First-principles data

RPBE gives HfZr3O8 [I-42m] (-3.6% biaxial strain in the (001) plane, other dimensions held) a computed minimum direct band gap of 4.169 eV.
HSE06@PBE predicts that B1 lithium fluoride (under uniaxial strain of +1% in the [001] direction) has a computed minimum direct band gap of 10.97 eV. In the lab, unstrained LiF (NaCl structure, Fm-3m) shows a band gap of 13.6 eV.
DFT (r2SCAN) gives F₈PTa [Cmmm] (at 1.5 gigapascals) a computed minimum direct band gap of 2.635 eV.
DFT (PBEsol) gives Li₂S₄SnZn [I-4] a computed minimum direct band gap of 2.146 eV. In the lab, Li2S4SnZn (Pc) shows a band gap of 2.87 eV (powder, diffuse reflectance).
GW (G0W0@PBE) gives InN₄ScY₂ [P2/m] a computed minimum direct band gap of 1.488 eV.
HSE06@PBE predicts that barium calcium tungstate [I4/m] has a computed minimum direct band gap of 4.758 eV. When Ba2CaWO6 (I4/m) is measured, the band gap is 3.6 eV (powder, diffuse reflectance).
DFT (PBEsol) predicts that Pb3MgSnS5 [I4mm] (+2% biaxial strain in the (100) plane) has a computed minimum direct band gap of 0.429 eV.
PBE0 gives Al₂InN₄Sc [Pmm2] a computed minimum direct band gap of 3.016 eV.
DFT (PBE) predicts that O₅SbTa [Pm] has a computed minimum direct band gap of 1.726 eV.
DFT (PBEsol) predicts that O₆PbSnY₂ [R32] has a computed minimum direct band gap of 1.240 eV.
optB88-vdW gives beta-GaHO₂ (+2% (001) biaxial strain) a computed minimum direct band gap of 3.003 eV. Experimentally, GaHO2 (Pnma) has a band gap of 4.9 eV (nanostructure, UV-vis absorption).
HSE06@PBE gives MoS₃SeW [P3m1] (-2.25% (0001) biaxial strain) a computed minimum direct band gap of 2.176 eV.
DFT (PBE) gives 18R-zinc sulfide a computed minimum direct band gap of 2.030 eV. When ZnS (zincblende, F-43m) is measured, the band gap is 3.7 eV (300 K).
DFT-LDA gives BiCl₆NaRb₂ [P4/mmm] (+2% (001) biaxial strain) a computed minimum direct band gap of 1.322 eV.
hybrid DFT (HSE06) gives MoS₄W [P-6m2] (-0.5% (0001) biaxial strain) a computed minimum direct band gap of 2.078 eV. As measured, unstrained Mo0.5W0.5S2 (alloy, P63/mmc) has a smallest direct gap of 1.86 eV (300 K, A exciton transition energy, exciton binding not added).
mBJ predicts that LiNaNb₂O₆ [R3] has a computed minimum direct band gap of 3.929 eV.